tetragonal YPt$_{2}$InSb (space group No. 129); PBEsol (remark: doubtful); lattice constant c: 9.834 Å
rhombohedral AgBiS$_{2}$ (space group No. 166), uniaxial strain ∥ [11$\bar{2}$0]: +1.2%; PBEsol; lattice constant c: 18.37 Å; density: 7.431 g/cm³; mean distance to the nearest neighbour: 2.730 Å; shortest distance from Bi to its first shell of neighbours: 2.826 Å; longest distance from Bi to its first shell of neighbours: 2.832 Å; mean transverse strain: -0.468 % [lab value: unstrained AgBiS2 (matildite, P-3m1): density 6.9 g/cm³; unstrained AgBiS2 (β, matildite, R-3m): a = 4.07, c = 19.06 Å]
alpha-YbH$_{2}$, uniaxial strain ∥ [100]: -2%; PBEsol; lattice constant c: 6.571 Å; density: 9.168 g/cm³; mean distance to the nearest neighbour: 2.230 Å; shortest distance from Yb to its first shell of neighbours: 2.169 Å; longest distance from Yb to its first shell of neighbours: 2.495 Å; mean transverse strain: 0.395 % [lab value: YbH2 (Pnma): a = 5.871, b = 3.561, c = 6.763 Å (diffraction, on the paper's own axes); unstrained YbH2 (orthorhombic, Pnma): density 8.09 g/cm³]
trigonal CaAgGaSb$_{2}$ (space group No. 156), biaxially strained by +1% in the (10$\bar{1}$0) plane; PBEsol; lattice constant c: 7.434 Å; density: 5.812 g/cm³; mean distance to the nearest neighbour: 2.802 Å; shortest distance from Ga to its first shell of neighbours: 2.691 Å; longest distance from Ga to its first shell of neighbours: 2.814 Å; strain normal to the (10-10) plane: -1.126 %
tetragonal Tb$_{2}$BiO$_{2}$ (space group No. 139), biaxially strained by +1.5% in the (100) plane; PBE; lattice constant c: 13.86 Å; density: 8.664 g/cm³; mean distance to the nearest neighbour: 2.528 Å; shortest distance from O to its first shell of neighbours: 2.250 Å; longest distance from O to its first shell of neighbours: 2.273 Å; strain normal to the (100) plane: -1.063 % [lab value: unstrained Tb2BiO2 (I4/mmm): c = 13.32 Å (powder)]
t-Te, biaxially strained by -1% in the (10$\bar{1}$0) plane; PBE+D3(BJ); lattice constant c: 5.904 Å; density: 6.735 g/cm³; mean distance to the nearest neighbour: 2.905 Å; shortest distance from Te to its first shell of neighbours: 2.903 Å; longest distance from Te to its first shell of neighbours: 2.908 Å; strain normal to the (10-10) plane: 1.208 % [lab value: unstrained Te (hexagonal (trigonal symmetry), P3121): density 6.24 g/cm³ (298 K); unstrained Te (hexagonal, P3121): a = 4.45, c = 5.92 Å]
tetragonal Ba$_{4}$Hf$_{2}$ZrTiO$_{12}$ (space group No. 107), uniaxial strain ∥ [100]: -0.5%; PBE; lattice constant c: 8.363 Å; density: 7.098 g/cm³; mean distance to the nearest neighbour: 2.217 Å; shortest distance from Ti to its first shell of neighbours: 1.919 Å; longest distance from Ti to its first shell of neighbours: 2.137 Å; mean transverse strain: 0.130 %
trigonal Re$_{2}$SSe$_{2}$Te (space group No. 156); PBE+D3(BJ) (remark: doubtful); lattice constant c: 12.73 Å
chalcopyrite AgAlSe$_{2}$, biaxially strained by -4.5% in the (100) plane; PBE; lattice constant c: 10.62 Å; density: 4.992 g/cm³; mean distance to the nearest neighbour: 2.464 Å; shortest distance from Ag to its first shell of neighbours: 2.652 Å; longest distance from Ag to its first shell of neighbours: 2.666 Å; strain normal to the (100) plane: 5.676 % [lab value: unstrained AgAlSe2 (chalcopyrite, I-42d): a = 5.968, c = 10.77 Å (298 K), density 5.07 g/cm³ (X-ray)]
trigonal MgGe$_{2}$TiO$_{5}$ (space group No. 156); r2SCAN+rVV10 (remark: doubtful); lattice constant c: 15.47 Å
tetragonal In$_{2}$Fe$_{2}$CSe (space group No. 99), biaxially strained by +1.6% in the (001) plane; PBEsol (remark: doubtful); lattice constant c: 7.994 Å; longest distance from In to its first shell of neighbours: 3.683 Å
CaMgF4 (space group P4/mmm), +1% biaxial strain in the (100) plane; PBE; lattice constant c: 5.370 Å; density: 3.163 g/cm³; mean distance to the nearest neighbour: 2.248 Å; shortest distance from Mg to its first shell of neighbours: 2.220 Å; longest distance from Mg to its first shell of neighbours: 2.248 Å; strain normal to the (100) plane: -0.944 %